DFT results

| compound | space group | experimental value | method | result |
|---|---|---|---|---|
| cubic cesium lead bromide | - | CsPbBr3 (Pnma): Young's modulus = 15.8 GPa; CsPbBr3 (orthorhombic perovskite, Pnma): bulk modulus = 17.5 GPa (300 K, high-pressure synchrotron powder XRD); CsPbBr3 (orthorhombic, Pnma): density = 4.86 g/cm³ | r2SCAN+rVV10 | shear modulus G 9.8 GPa; Young's modulus E 25.7 GPa; Poisson coefficient 0.31; density ρ 4.73 g/cc; bulk modulus under hydrostatic loading 22.8 GPa; Ranganathan–Ostoja-Starzewski anisotropy index 3.7 |
| Nb4Al2CN | P-3m1 | - | DFT (r2SCAN) | average net Bader charge per Nb atom 0.96 e; average net Bader charge per Al atom -0.18 e; average net Bader charge per C atom -1.80 e; average net Bader charge per N atom -1.70 e |
| ScPdTlCl6 | P312, #149 | - | r2SCAN+rVV10 | abs(m_spin) on Pd (SOC) 1.23 μB |
| WTa2Ge6 | C222, #21 | - | DFT (r2SCAN) | Ta 5d partial density of states at the Fermi level per eV per Ta atom 0.56; W 5d partial density of states at the Fermi level per eV per W atom 0.55; Ge 4s partial density of states at the Fermi level per eV per Ge atom 0.018; Ge 4p partial density of states at the Fermi level per eV per Ge atom 0.072 |
| ScNbPd2Sn2 | Pmn21 | - | DFT (r2SCAN) | rate of change of the band gap with pressure -0.6 meV/GPa; calculated change in band gap per unit volumetric strain 0.08 eV; calculated V(∂Eg^dir/∂V) -0.18 eV; bulk modulus under hydrostatic loading 126 GPa |
| Na2MgPo2 | Ibam | - | r2SCAN+rVV10 | modulus of the magnesium nuclear quadrupole coupling e²Qq/h 1.86 MHz; highest Mg NQR frequency 0.542 MHz; EFG tensor eigenvalue Vzz for Po 22.8 ×10²¹ V/m²; (Vxx − Vyy)/Vzz at the Po site 0.99 |
| AlSCl7 | Pc | - | r2SCAN+rVV10 | energy separation between the two highest valence bands 0.00 eV |
| AlGa2Pt4Mg | R-3m, #166 | - | DFT (r2SCAN) | average net Bader charge per Mg atom 1.65 e; average net Bader charge per Pt atom -1.34 e; average net Bader charge per Ga atom 0.73 e; average net Bader charge per Al atom 2.24 e |
| NiCdF6 | R-3, #148 | - | r2SCAN+U | shortest Ni–F bond length 1.78 Å; shortest Cd–F bond length 2.23 Å |
| RbKPtS2 | Imm2 | - | r2SCAN+rVV10 | average QTAIM atomic volume of Rb 25.2 Å^3; average QTAIM atomic volume of K 20.9 Å^3; average QTAIM atomic volume of Pt 23.8 Å^3; average QTAIM atomic volume of S 27.1 Å^3 |
| InNi6Ti | P4/mmm, #123 | - | DFT (r2SCAN) | ε″ (interband, 0.5 eV) 38; ε″ (interband, 0.75 eV) 57; ε″ (interband, 1 eV) 59; ε″ (interband, 1.25 eV) 53; ε″ (interband, 1.5 eV) 53; ε″ (interband, 2 eV) 28 |
| silver nitrite | C2, #5 | - | r2SCAN+rVV10 | occupation n_4d per Ag atom 9.8; Ag 4d-band center vs. VBM (occupied states) -2.46 eV; occupation n_2p per N atom 2.5; N 2p-band center vs. VBM (occupied states) -7.50 eV; occupation n_2p per O atom 4.4; O 2p-band center vs. VBM (occupied states) -4.98 eV |